DFT results

HSE06@PBE gives Sn3Ge2SiN8 (Pm) a computed widest gap near the Fermi level of 2.167 eV and a computed gap between filled and empty levels of 2.167 eV.
rev-vdW-DF2 predicts that LuNi2B2C (I4/mmm) has a density of states within about 0.2 eV of the Fermi level of 0.490 states/eV per atom.
HSE03 predicts that an ordered Mg2Si0.5Ge0.5(1 0 1) slab (P4/mmm) (7.2 Å film) has an ionization energy of 3.49 eV.
DFT-PBEsol gives the (11-20) surface of TiNb2MoN4 (P-6m2) (7.3 Å film) (remark: doubtful: it includes the strain energy of another functional's geometry) a surface energy of 2.88 J/m2.
DFT-PBEsol predicts that a Mn2P(10-10) slab (P-62m) (20.8 Å film) has a net magnetic moment of 1.19 μB/atom.
DFT-PBEsol gives the (110) surface of zinc-blende GaN (F-43m) (11.1 Å film) a mean distance to the nearest neighbour of 1.913 Å, a distance between the film's outermost nuclei of 9.606 Å and a shortest distance between two atoms of 1.844 Å.
r2SCAN+D3(BJ) predicts that a free-standing 2D crystal of CdCl2-type CdBr2 (1 layer) has a formation energy of -1.18 eV/atom.
DFT-PBE predicts that KPbP (Imma) (remark: doubtful) has a density of states within about 0.4 eV of the Fermi level of 0.286 states/eV per atom.
DFT-PBEsol gives AlGa7C2O8 (P1) a volume of 13.5 Å³/atom.
WC predicts that the (11-20) surface of Ga2CO (P3m1) (8.3 Å film) (remark: doubtful: it includes the strain energy of another functional's geometry) has a surface energy of 1.29 J/m2.
SevenNet-0 (machine-learned potential) predicts that Pb substituting for In (site 1 of 2) in In2Ga2AlP5 (Cm) (1 in 6) has a substitution energy of 1.15 eV.
DFT-PBEsol predicts that Bi on the Sn site (next to 4 Ge) in Sn2PbSiGe4 (Pm) (25% Bi) has a density of states within about 0.4 eV of the Fermi level of 0.282 states/eV per atom.
DFT-PBE predicts that the (010) surface of orthorhombic PtSi (Pnma) (7.2 Å film) has a work function of 4.80 eV. Experimentally, PtSi (Pnma) has a work function of 5.4 eV (300 K).
revPBE gives TlIn (R-3m) a formation energy of 0.03 eV/atom.
DFT-PBEsol predicts that cubic perovskite YAlO3 (Pm-3m) has a volume of 9.9 Å³/atom. Experiment gives YAlO3 (P63/mmc) a volume of 12.34 Å³/atom (diffraction).
SevenNet-l3i5 (machine-learned potential) gives ScInGeSiO7 (P1) a shear modulus (Hill average) of 53.88 GPa, a Young's modulus (Hill average) of 143.1 GPa, a highest zone-centre vibration of the computed cell of 1026 cm⁻¹, an energy of mixing from In2GeSiO7 and Sc2GeSiO7 in the Cm structure of 3.867 meV/atom, a Poisson's ratio (Hill average) of 0.328 and a longitudinal speed of sound in a polycrystal of 6.883 km/s.